Q: What does r2SCAN+D3(BJ) give for anatase IrO2(110) (4.1 Å thick film)?
A: The surface energy is 2.25 J/m².

Q: What does DFT (PBE) give for the (100) surface of HfGeO4 [Cmmm] (6.5 Å film)?
A: The electron affinity is 6.43 eV.

Task: estimate the SevenNet-0 (machine-learned potential) result for neutral B_{i} in Ga3B2As5 [Cm] (30-atom supercell, elemental reference states).
Answer: defect formation energy 0.97 eV

Q: What does MACE-MPA-0 (machine-learned potential) give for the (10-10) surface of FeSe (iron selenide) [P63/mmc] (9.7 Å thick film)?
A: The surface energy is 0.44 J/m².

Q: What does DFT (PBE) give for neutral Vac_{Li} (13-fold site) in Li2Si (lithium silicide) [R-3m] (cell size N_atoms = 24)?
A: The density of states within about 0.4 eV of the Fermi level is 0.183 states/eV per atom.

Q: What does rev-vdW-DF2 give for GeBi2SeTe3 [R3m]?
A: The energy of formation is -0.23 eV per atom.

In experiments on WMoS2Se2 (alloy, P63/mmc), the optical gap is 1.74 eV (nanostructure, UV-Vis absorbance).
Q: What does PBE+D3(BJ) give for WMoS2Se2 [Pm]?
A: The calculated smallest direct gap is 1.170 eV.

Task: estimate the SevenNet-l3i5 (machine-learned potential) result for a neutral O vacancy (site 1 of 6) in Hf3ZrO8 [Amm2] (24-atom cell, from the pure elements).
Answer: defect formation energy 6.06 eV

Q: What does HSE06@PBE give for an ultrathin sheet of Janus SnSSe (N = 2 layers) (remark: doubtful)?
A: The ionization potential is 6.82 eV.

Q: What does DFT (PBEsol) give for D024 TiNi3(0001) (14.4 Å thick film) (remark: doubtful)?
A: The density of states within about 0.2 eV of the Fermi level is 0.353 states/eV per atom.

Q: What does r2SCAN meta-GGA give for the (11-20) surface of Ru-Rh-Co compound Ru2RhCo2 [R3m] (7.8 Å thick film) (remark: doubtful)?
A: The work function is 4.38 eV.

In experiments on bulk HfO2 (monoclinic, P21/c), the band gap is 5.8 eV.
Task: estimate the HSE03 result for rutile HfO2(001) (4.8 Å thick film).
Answer: calculated band gap 3.63 eV